Compound & Space group & Case & Theory & Remark & Result & experiment \\
\hline
C3 Si5 & Amm2 & pressurized to 4 GPa & r2SCAN & - & density of states within about 0.2 eV of the Fermi level 0.264 states/eV per atom & - \\
Na2 O2 Zn1 & R-3m & lattice parameters set to Na2NiO2 values & PBEsol & - & density of states within about 0.2 eV of the Fermi level 0.596 states/eV per atom & - \\
Be5 Ti1 & P6/mmm & - & LDA+SOC & - & density of states within about 0.2 eV of the Fermi level 0.330 states/eV per atom & - \\
Pt1 Ru1 Ti1 & P63/mmc & - & r2SCAN & - & density of states within about 0.2 eV of the Fermi level 0.586 states/eV per atom; Drude plasma energy (mean over directions) 4.011 eV; Drude plasma energy (in the basal plane) 3.475 eV; Drude plasma energy (along c) 4.912 eV; resistivity times mean free path, ρλ (mean over directions) 13.47 10⁻¹⁶ Ω m²; resistivity times mean free path, ρλ (in the basal plane) 16.48 10⁻¹⁶ Ω m² & - \\
TiNbMoIr & F-43m & - & PBEsol+SOC & - & density of states within about 0.2 eV of the Fermi level 0.387 states/eV per atom & - \\
RuRh4Al5 & P4/mmm & - & PBEsol & - & density of states within about 0.2 eV of the Fermi level 0.236 states/eV per atom; shear modulus (Hill average) 119.6 GPa; Young's modulus (Hill average) 302.5 GPa; elastic constant C11 365.4 GPa; elastic constant C12 140.8 GPa; elastic constant C13 134.2 GPa & - \\
MnRh2Si & Fm-3m & - & optB86b-vdW & - & density of states within about 0.2 eV of the Fermi level 0.526 states/eV per atom; mean Fermi velocity 3.745 10⁵ m/s; spin polarisation near the Fermi level -0.58 %; largest spin moment on one atom 3.593 μB & - \\
LaSiAl & P63/mmc & - & optPBE-vdW & doubtful & density of states within about 0.2 eV of the Fermi level 0.333 states/eV per atom & - \\
ordered Ta0.75Nb0.25 & Fm-3m & - & HSEsol & - & density of states within about 0.2 eV of the Fermi level 1.148 states/eV per atom; mean Fermi velocity 6.601 10⁵ m/s & - \\
hcp Ni & - & - & PBEsol & - & density of states within about 0.2 eV of the Fermi level 1.968 states/eV per atom; mean Fermi velocity 2.028 10⁵ m/s; spin polarisation near the Fermi level -83.32 %; largest spin moment on one atom 0.700 μB & Ni (Fm-3m): ordered moment = 0.62 μB (for Ni, neutron scattering) \\
C1 N2 Ta1 Zr2 & Imm2 & - & LDA & - & density of states within about 0.2 eV of the Fermi level 0.312 states/eV per atom & - \\
Ni2 Sb1 Sn1 & R-3m & lattice parameters set to Au2SnSb values & MS-PBEl & - & density of states within about 0.2 eV of the Fermi level 0.717 states/eV per atom; mean Fermi velocity 5.181 10⁵ m/s & - \\